* LiTi3O4 (space group Cmmm), at 5 GPa: r2SCAN average volume per atom 8.9 Å³ per atom
* Ba1 O6 Pb1 Ti2 (space group P4/mmm): r2SCAN average volume per atom 12.5 Å³ per atom
* O2 Sb1 (space group P4₂/mnm): SevenNet-0 (machine-learned potential) average volume per atom 13.7 Å³ per atom [observed: O2 Sb1 (Pna21): volume 12.81 Å³/atom (diffraction)]
* Li2CeYSe4 (space group C2/m): MACE-MPA-0 (machine-learned potential) average volume per atom 24.4 Å³ per atom